Calculated properties

When a sheet of BiSb3Te6 (space group Pm) (1 layer) is calculated with HSE06, the calculated smallest direct gap is 1.253 eV. In experiments on bulk BiSb3Te6 (alloy, R-3m), the band gap is 0.17 eV (FTIR absorption edge). When magnesium orthostannate (space group Pbam, no. 55) is calculated with PBE, the calculated smallest direct gap is 3.021 eV. When the LuInO3 (100) surface (space group C2/m, no. 12) (film 5.8 angstroms in thickness) is calculated with PBE+D4, the calculated smallest direct gap is 2.233 eV. When the In3PAsSb (100) surface (space group Imm2, no. 44) (film 8.9 angstroms in thickness) is calculated with vdW-DF-cx, the calculated smallest direct gap is 0.634 eV. When a (100) slab of stishovite (silicon dioxide) (film 10.6 angstroms in thickness) is calculated with LDA, the calculated smallest direct gap is 4.876 eV. Experimentally, bulk SiO2 (P42/mnm) has an optical gap of 8.75 eV (single crystal, 290 K, optical absorption threshold). When a sheet of stannous oxide (space group Pmn21, no. 31) (2L) is calculated with PBE+D3(BJ), the calculated smallest direct gap is 2.325 eV. When bulk SnO (P4/nmm) is measured, the smallest direct gap is 2.27 eV. We ran HSE06@PBE on the cinnabar mercuric telluride (10-10) surface (film 14.9 angstroms in thickness) and found that its calculated smallest direct gap is 1.405 eV. As measured, bulk HgTe (F-43m) has a band gap of 0.0 eV (300 K). When a (100) film of KMgBi (~7 Å thick, indexed on the ordered crystal's axes, outermost K replaced by In) is calculated with HSE06, the calculated smallest direct gap is 0.502 eV. We ran HSE06@PBE on a sheet of SnSSe (space group P21/m, no. 11) (2L) and found that its calculated smallest direct gap is 1.755 eV. When InGaSe2 (space group P3m1, no. 156) is calculated with HSE06@PBE, the calculated smallest direct gap is 0.996 eV. When the lithium aluminum oxide (001) surface (space group P41212, no. 92) (film 4.7 angstroms in thickness) is calculated with PBE, the calculated smallest direct gap is 3.539 eV. We ran HSE06 on clinocervantite (diantimony tetroxide) and found that its calculated smallest direct gap is 3.501 eV. When SbO2 (Pna21) is measured, the band gap is 3.26 eV (powder, UV-vis absorption at room temperature).